## MgCu$_7$S$_6$Se$_2$ (#156)
r2SCAN+D4 results
density of states within about 0.4 eV of the Fermi level: 0.724 states/eV per atom

## ordered Al$_{0.25}$Ga$_{0.75}$P (#215), under biaxial strain of +2.4% in the (001) plane, other dimensions fixed
GW (G0W0 from PBEsol) results
calculated band gap: 1.87 eV

## LuVO$_3$ (#221), with the lattice vectors of LaVO$_3$
TPSS results
remark: doubtful
largest spin moment on one atom: 1.676 μB
experimental value: unstrained LuVO3 (Pnma): ordered moment = 1.2 μB (single crystal, for V, single-crystal neutron diffraction and spherical neutron polarimetry)

## PdNi$_3$ (#123)
PW91 results
volume: 12.1 Å³/atom

## MgCdHfGeO6 (R3)
PET-OMat-S (machine-learned potential) results
volume: 11.4 Å³/atom

## TaNbCN (#8), under uniaxial strain of -2.4% in the [010] direction
DFT (PBEsol) results
lattice constant a: 15.75 Å
lattice constant b: 2.946 Å
lattice constant c: 5.458 Å
density: 11.80 g/cm³
mean distance to the nearest neighbour: 2.185 Å
shortest distance from C to its first shell of neighbours: 2.171 Å

## Cu3Se2 (P-421m), -1% biaxial strain in the (001) plane
r2SCAN+D3(BJ)-ATM results
density of states within about 0.2 eV of the Fermi level: 0.831 states/eV per atom

## Sc$_2$AlN$_3$ (#139)
DFT (PBE) results
elastic constant C33: 370.1 GPa
elastic constant C44: 178.0 GPa

## WO$_2$, ultrathin sheet
DFT (PBE) results
lowest optical phonon at the zone centre (negative if imaginary): 474.9 cm⁻¹

## VB$_2$C$_2$ (#55)
DFT (PBE) results
lattice constant a: 5.211 Å
lattice constant b: 10.04 Å
lattice constant c: 3.021 Å

## TaCr4C5 (R-3m)
PET-OMat-S (machine-learned potential) results
elastic constant C44: 164.9 GPa
Poisson's ratio (Hill average): 0.248
longitudinal speed of sound in a polycrystal: 7.077 km/s
transverse speed of sound in a polycrystal: 4.096 km/s
elastic Debye temperature: 648.2 K

## CuZn (#166), under biaxial strain of +2.25% in the (0001) plane, other dimensions fixed
r2SCAN meta-GGA results
density of states within about 0.2 eV of the Fermi level: 0.266 states/eV per atom

## Sc2Hf3C4O (R3m)
MACE-MPA-0 (machine-learned potential) results
shear modulus (Hill average): 136.9 GPa
Young's modulus (Hill average): 335.9 GPa
elastic constant C11: 412.4 GPa
elastic constant C12: 113.7 GPa
elastic constant C13: 110.4 GPa
elastic constant C33: 355.3 GPa

## ordered Hg$_{0.5}$Zn$_{0.5}$S$_{0.5}$Se$_{0.5}$ (#156), ε$_{biax}$ = -2.4% in the (10$\bar{1}$0) plane
MACE-MPA-0 (machine-learned potential) results
energy relative to the unstrained cell: 7.764 meV/atom
mean in-plane stress, positive in tension: -2.046 GPa

## Li$_2$AsCl (#187), pressure: 8 GPa
PET-OMAD-S (machine-learned potential) results
volume: 15.1 Å³/atom

## ordered W$_{0.5}$Mo$_{0.5}$SeTe (#187), ε$_{biax}$ = -1.2% in the (0001) plane
rev-vdW-DF2 results
remark: without LO-TO splitting
highest zone-center phonon frequency: 334 cm-1